{"compound": "Cs2CdGeSe4", "space_group": "I-42m", "method": "HSE06", "calculated lowest direct bandgap [eV]": 2.95}
{"compound": "AgZn2InS4", "space_group": "I-4", "method": "HSE06", "calculated lowest direct bandgap [eV]": 2.10, "D_calc [g/cm^3]": 4.51, "signed distance to the hull of all other phases (positive above) [meV atom⁻¹]": 13}
{"compound": "trigonal cadmium pertechnetate", "space_group": "P-3m1", "method": "HSE06", "calculated lowest direct bandgap [eV]": 4.68}
{"compound": "cubic Be3CoSe4", "space_group": "P-43m", "method": "HSE06", "calculated lowest direct bandgap [eV]": 2.78, "calculated fundamental gap including spin–orbit effects [eV]": 2.64}
{"compound": "BaEr2PtO5", "space_group": "Pnma", "method": "HSE06", "remark": "4f levels left out", "calculated lowest direct bandgap [eV]": 4.15}
{"compound": "monoclinic BO9P2Ta", "space_group": "P2/c", "method": "HSE06", "calculated lowest direct bandgap [eV]": 5.83}
{"compound": "orthorhombic palladous bromide", "space_group": "Pnnm", "method": "HSE06", "calculated lowest direct bandgap [eV]": 2.32}
{"compound": "orthorhombic DyF4Na", "space_group": "Pnma", "method": "HSE06", "remark": "4f levels left out", "calculated lowest direct bandgap [eV]": 9.76}
{"compound": "chalcopyrite CdGeAs2", "space_group": "I-42d", "experiment": "band gap = 0.54 eV (chalcopyrite)", "method": "HSE06", "calculated lowest direct bandgap [eV]": 0.44}
{"compound": "Pt2TiO6", "space_group": "P42/mnm", "method": "r2SCAN", "calculated lowest direct bandgap [eV]": 1.01}
{"compound": "monoclinic AsFeSe", "space_group": "P21/c", "experiment": "band gap = 0.6 eV (arsenopyrite type, ceramic, thermal gap, from data at 600-900 K, resistivity versus temperature)", "method": "HSE06", "calculated lowest direct bandgap [eV]": 1.79}
{"compound": "hexagonal AlO6Ta3", "space_group": "P6322", "method": "HSE06", "calculated lowest direct bandgap [eV]": 2.65}
{"compound": "trigonal As2CaZn2", "space_group": "P-3m1", "method": "HSE06", "calculated lowest direct bandgap [eV]": 1.28}
{"compound": "rhombohedral BaCoO8S2", "space_group": "R-3", "method": "HSE06", "calculated lowest direct bandgap [eV]": 5.03, "D_calc [g/cm^3]": 4.15}
{"compound": "orthorhombic Ge2O6Sn", "space_group": "Pbcn", "method": "HSE06", "calculated lowest direct bandgap [eV]": 3.75, "D_calc [g/cm^3]": 6.69}
{"compound": "Cs2ZnHfTe4", "space_group": "C2/c", "method": "HSE06", "calculated lowest direct bandgap [eV]": 2.13, "calculated fundamental gap including spin–orbit effects [eV]": 2.00}
{"compound": "orthorhombic Be2MgO3", "space_group": "Imm2", "method": "HSEsol", "calculated lowest direct bandgap [eV]": 6.87, "D_calc [g/cm^3]": 3.08, "signed distance to the hull of all other phases (positive above) [meV atom⁻¹]": 138}
{"compound": "rhombohedral B6Ba2CoO12", "space_group": "R-3", "method": "r²SCAN+U", "calculated lowest direct bandgap [eV]": 3.89}
{"compound": "orthorhombic BeCs2SnTe4", "space_group": "Fddd", "method": "HSE06", "calculated lowest direct bandgap [eV]": 1.89, "calculated fundamental gap including spin–orbit effects [eV]": 1.63}
{"compound": "monoclinic BaCaN3Ta", "space_group": "C2/c", "method": "HSE06", "calculated lowest direct bandgap [eV]": 2.65}
{"compound": "orthorhombic Sb2Se2Te", "space_group": "Pnma", "method": "HSE06", "calculated lowest direct bandgap [eV]": 1.10}
{"compound": "MgCdZnAsP", "space_group": "P3m1", "method": "HSE06", "calculated lowest direct bandgap [eV]": 1.22}
{"compound": "tetragonal O5Rb3Re", "space_group": "P-421m", "method": "r²SCAN0", "calculated lowest direct bandgap [eV]": 5.08, "D_calc [g/cm^3]": 5.09, "signed distance to the hull of all other phases (positive above) [meV atom⁻¹]": 8}
{"compound": "hexagonal cesium dichloroiodate", "space_group": "P63/mmc", "experiment": "CsICl2 (R-3m): density = 3.86 g/cm³", "method": "HSE06+D3", "calculated lowest direct bandgap [eV]": 3.77, "calculated fundamental gap including spin–orbit effects [eV]": 3.25, "D_calc [g/cm^3]": 3.82, "signed distance to the hull of all other phases (positive above) [meV atom⁻¹]": 132}
{"compound": "tetragonal CaSn4Te5", "space_group": "P4/nmm", "method": "HSE06", "calculated lowest direct bandgap [eV]": 0.49}
{"compound": "orthorhombic AuGaSTe", "space_group": "Pna21", "method": "HSE06", "calculated lowest direct bandgap [eV]": 1.66}
{"compound": "rhombohedral B2GeMgO6", "space_group": "R-3", "method": "HSE06", "calculated lowest direct bandgap [eV]": 6.75, "calculated fundamental gap including spin–orbit effects [eV]": 6.59}
{"compound": "Ag2HgSiTe4", "space_group": "I-42m", "method": "r²SCANh", "calculated lowest direct bandgap [eV]": 0.71, "D_calc [g/cm^3]": 6.31, "signed distance to the hull of all other phases (positive above) [meV atom⁻¹]": 0}
{"compound": "monoclinic NiP4Pd2S2", "space_group": "P21/c", "method": "HSE06", "calculated lowest direct bandgap [eV]": 2.12}
{"compound": "cubic boron nitride", "space_group": "Pm-3n", "experiment": "BN (hexagonal layered, P63/mmc): smallest direct gap = 6.36 eV (film, 300 K, photocurrent excitation spectroscopy)", "method": "HSE06", "calculated lowest direct bandgap [eV]": 2.93}
{"compound": "rhombohedral KLaTe2", "space_group": "R-3m", "method": "HSE06", "calculated lowest direct bandgap [eV]": 2.81, "calculated fundamental gap including spin–orbit effects [eV]": 1.91}
{"compound": "AlSiCN", "space_group": "P3m1", "method": "HSE06", "calculated lowest direct bandgap [eV]": 5.41, "D_calc [g/cm^3]": 3.25, "signed distance to the hull of all other phases (positive above) [meV atom⁻¹]": 35}